According to mTASK, VIrGe (F-43m) has a calculated minimum direct energy gap of 1.612 eV. According to r2SCAN+SOC, Cu5 In1 (C2/m, monoclinic) has a calculated VBM–CBM gap of 0.00 eV. According to N12, Cu1 Ru1 Y1 (Imma, orthorhombic) (-2% biaxial strain in the (001) plane) has a calculated VBM–CBM gap of 0.00 eV. According to DFT (r2SCAN), ZnC4H4S4 (C2, monoclinic) has a volume per atom of 16.8 Å^3/atom. According to r2SCAN+SOC, fluorite-type PtSn2 (+2% biaxial strain in the (111) plane) has a calculated VBM–CBM gap of 0.00 eV. According to DFT (r2SCAN), Lu2TeS (R3m) (remark: without LO-TO splitting) has a highest optical phonon frequency at Γ of 301 cm-1. At the DFT (PBEsol) level, HgSb2Se2Cl2 (C2/m) shows a volume per atom of 27.3 Å^3/atom. At the DFT (PBEsol) level, Ca1 I3 K1 (Cmcm, orthorhombic) shows a highest Γ-point phonon frequency of the simulation cell of 192.8 cm-1. According to hybrid DFT (HSE06), Li3Ru (P63/mmc) (on the lattice of Mg3Ru) has a density of electronic states g(E) within roughly 0.2 eV on either side of the Fermi level of 0.489 states/eV per atom, a spin polarization near EF of -51.60 % and a largest on-site spin moment of 2.037 μB. According to BEEF-vdW, Au2 Pd1 Sn4 (R-3m, rhombohedral) has an enthalpy of formation of -0.19 eV atom⁻¹. According to DFT (r2SCAN), Au1 Cl6 Cs2 Cu1 (I4/mmm, tetragonal) (remark: doubtful: two programs disagree under PBEsol) has an effective mass of electrons of 0.31 mₑ. At the GFN1-xTB (tight binding) level, GaIn4As3P2 (R3m) (at 3 GPa) shows a volume per atom of 25.1 Å^3/atom. In the lab, Ti (P63/mmc) shows a volume of 17.66 Å³/atom (diffraction). According to HISS, ω-Ti has a volume per atom of 16.8 Å^3/atom. According to hybrid DFT (HSE06), Mn3HgS2Te2 (P3m1) (remark: not the ground state) has a largest on-site spin moment of 4.623 μB. At the r2SCAN+D3(BJ) level, PH2F3 (Cmcm) (at 2 GPa) (remark: doubtful: it relaxed to a cell whose proportions differ from the given one's by over 8%) shows a lowest zone-center optical phonon frequency (negative if imaginary) of -39.74 cm-1. At the DFT (PBEsol) level, Cs2 O1 Rb4 Te2 (C2/m, monoclinic) shows a volume per atom of 37.6 Å^3/atom.